crystal & space group & system & functional & remark & volume [Å3/atom] & experiment \\
\hline
HgZn$_2$BeTe$_4$ & P$\bar{4}$2m & - & PET-OMat-S (machine-learned potential) & - & 29 & - \\
SnCu$_2$ & P$\bar{3}$m1 & - & r2SCAN+SOC & - & 16 & - \\
SrLaAgSe3 & Cmcm & - & HSE06 & - & 28 & - \\
Zn$_2$HgMg$_2$O$_5$ & R3m & external pressure of 6 GPa & CHGNet 0.3.0+D3(BJ) (machine-learned potential) & - & 12 & - \\
AgRh$_2$Ca$_2$ & Immm & - & r2SCAN & - & 21 & - \\
NiSi2 & Fm-3m & - & GFN1-xTB (tight binding) & - & 15 & volume 13.17 Å³/atom (diffraction) \\
CuRh$_2$Mo & I4/mmm & - & optB88-vdW & - & 14 & - \\
BiSrLi & P6$_3$/mmc & - & SOGGA11 & - & 30 & - \\
gamma-Ge$_3$N$_4$ & - & ε_[001] = -1%, uniaxial & rMS-RPBEl & - & 10 & - \\
NbHfC$_2$ & P$\bar{6}$m2 & - & MACE-MPA-0 (machine-learned potential) & - & 14 & - \\
KS$_8$ & I$\bar{4}$m2 & - & HSE06 & - & 31 & - \\
Ca2SSe & R-3m & - & r2SCAN & - & 25 & - \\
LaTi2Ni & P4/mmm & - & PET-OMat-S (machine-learned potential) & - & 19 & - \\
PbCd2S3 & Imm2 & +1.5% uniaxial strain along [001] & r2SCAN & - & 28 & - \\
Co$_4$Mn & I4/m & - & PBEsol & doubtful & 10 & - \\
HfKF$_5$ & Immm & - & r2SCAN & doubtful: two programs disagree under PBEsol & 20 & - \\